DFT results

We ran GGA-PBE on MgHfSb₂ (R-3m, no. 166) (fixed MgHfBi₂ cell) and found that its density of states N(E) averaged over approximately EF ± 0.2 eV is 0.317 states/eV per atom and its ⟨vF⟩ is 5.383 10⁵ m/s.

When Sn₇Si₉ (R3m, no. 160) ((0001)-plane biaxial strain: -4.5%) is calculated with GGA-PBEsol, the lattice parameter a is 3.992 Å, the length of lattice vector c is 84.81 Å, the theoretical density is 4.612 g/cm³, the mean nearest-neighbour distance is 2.452 Å, the d_min(Sn–first shell) is 2.513 Å and the maximum distance from Sn to its first-shell neighbors is 2.805 Å.

Experimentally, Ni (Fm-3m) has a Debye temperature of 456 K (calorimetric, specific-heat curve fitting). We ran GGA-PBEsol on Ni (Fm-3m) and found that its Debye temperature from elastic constants is 515.0 K.

When rock-salt TiN (Fm-3m) (-0.75% uniaxial strain along [110]) is calculated with MEAM (force field), the ΔE vs. the undeformed cell is 0.724 meV atom⁻¹ and the uniaxial stress (+ tensile, − compressive) is -3.268 GPa.

We ran PBEsol+D3 on Al₂SeS (R3m, no. 160) and found that its electron band mass is 0.43 m0.

When In₃GaTe₄ (I422, no. 97) ((110)-plane biaxial strain: -1.5%) is calculated with PET-MAD-S 1.6 (machine-learned potential), the volume is 31.5 Å³ per atom.

In the lab, unstrained Fe3C (Pnma) shows a volume of 9.68 Å³/atom (220 K, diffraction). When theta-Fe₃C (under uniaxial strain of -2% in the [001] direction) is calculated with GGA-PBE, the volume is 9.5 Å³ per atom.

When In (P6₃/mmc, no. 194) is calculated with r²SCAN, the density of states N(E) averaged over approximately EF ± 0.2 eV is 0.393 states/eV per atom.

Experiment gives BaZrO3 (Pm-3m) a formation enthalpy of -3.689 eV/atom (298 K, Barin's thermochemical tables). We ran GGA-PBE on cubic perovskite BaZrO₃ and found that its formation energy from the elements is -3.26 eV/atom.

We ran GFN1-xTB (tight binding) on In₄PAs₃ (P3m1, no. 156) (remark: without LO-TO splitting) and found that its highest phonon wavenumber at q = 0 (without LO–TO splitting) is 335 cm^-1.

When Zr₂GeSiO₈ (I-4, no. 82) is calculated with GGA-PBEsol, the volume is 10.1 Å³ per atom.

We ran LAK on GeSi7 (Amm2) (at 1.5 GPa) and found that its calculated VBM–CBM gap is 1.07 eV.